Computed values

## Bi3AsTe6 (space group R3m)
r²SCAN+D4 results
remark: without LO-TO splitting
highest Γ-point phonon frequency: 175 cm^-1

## Sr4Nb2O9 (space group P21/c)
hybrid DFT (HSE06) results
remark: without LO-TO splitting
highest Γ-point phonon frequency: 815 cm^-1

## Ca1 Cs1 O3 Tl1 (space group Cmcm)
r²SCAN0 results
remark: without LO-TO splitting
highest Γ-point phonon frequency: 603 cm^-1

## Cu2 Ge1 S3 Te1 Zn1 (space group Cm)
DFT (r2SCAN) results
remark: without LO-TO splitting
highest Γ-point phonon frequency: 351 cm^-1

## Bi2Si3O9 (space group P63/m)
r²SCANh results
remark: without LO-TO splitting
highest Γ-point phonon frequency: 1092 cm^-1

## zincblende magnesium sulphide
DFT (r2SCAN) results
remark: without LO-TO splitting
highest Γ-point phonon frequency: 336 cm^-1
expt.: MgS (Fm-3m): highest zone-centre phonon = 240 cm⁻¹ (infrared spectroscopy)

## Ba2VSi2O8 (space group P4bm)
r²SCAN+U results
remark: without LO-TO splitting
highest Γ-point phonon frequency: 1032 cm^-1

## Be1 Te2 Zn1 (space group I-42d)
r²SCANh results
remark: without LO-TO splitting
highest Γ-point phonon frequency: 468 cm^-1